Computed values

ZrCuSiAs-type AsLaOZn in #129; r²SCANh; calculated lowest direct bandgap 1.41 eV; calculated band gap with SOC 1.31 eV; crystal density 6.44 g cm⁻³; E_hull (compound itself excluded from the hull) -134 meV/atom; vs observed: band gap 1.5 eV (tetragonal ZrCuSiAs-type, quoted from earlier work)
P in #2; HSE06+D3; calculated lowest direct bandgap 3.33 eV; crystal density 2.24 g cm⁻³; E_hull (compound itself excluded from the hull) 261 meV/atom; vs observed: band gap 1.9 eV (fibrous red phosphorus), density 1.88 g/cm³ (β white, low-temperature phase, actual measurement temperature unclear)
double perovskite AlCa2NbO6; HSE06; calculated lowest direct bandgap 5.17 eV
N2WZn in #194; HSE06; calculated lowest direct bandgap 2.39 eV; calculated band gap with SOC 0.95 eV
AgAuO2 in #14; HSE06; calculated lowest direct bandgap 2.10 eV
gamma-O8P2Zn3; HSE06; calculated lowest direct bandgap 5.80 eV
INbO2 in #62; HSE06; calculated lowest direct bandgap 1.94 eV
rhombohedral LiNbO3 in #161; HSE06; calculated lowest direct bandgap 5.18 eV; crystal density 4.66 g cm⁻³; E_hull (compound itself excluded from the hull) -27 meV/atom; vs observed: smallest direct gap 3.8 eV (single crystal, optical absorption), density 4.647 g/cm³ (single crystal, congruent composition, Li/Nb = 0.944)
CaGa2Mg2N4 in #8; r²SCANh; calculated lowest direct bandgap 2.89 eV; calculated band gap with SOC 2.89 eV; crystal density 4.23 g cm⁻³; E_hull (compound itself excluded from the hull) 14 meV/atom
Ba3P6Si4 in #11; HSE06; calculated lowest direct bandgap 1.08 eV
La4O13Si3Sr in #173; HSE06; calculated lowest direct bandgap 6.47 eV
BaSrO2 in R-3m; r²SCANh; calculated lowest direct bandgap 3.80 eV; crystal density 5.60 g cm⁻³; E_hull (compound itself excluded from the hull) 23 meV/atom
Ge2In6O9Pt in #225; HSE06; calculated lowest direct bandgap 2.64 eV
K2BaSnTe4 in I-42m; HSE06; calculated lowest direct bandgap 1.72 eV; crystal density 4.57 g cm⁻³; E_hull (compound itself excluded from the hull) 5 meV/atom; vs observed: K2BaSnTe4 (cubic): density 4.745 g/cm³ (single crystal, calculated from X-ray cell)
MnTaO4 in P-1; HSE06; calculated lowest direct bandgap 3.03 eV; calculated band gap with SOC 2.99 eV
CuMg2InS4 in I-42m; HSE06; calculated lowest direct bandgap 2.47 eV; crystal density 3.33 g cm⁻³; E_hull (compound itself excluded from the hull) 17 meV/atom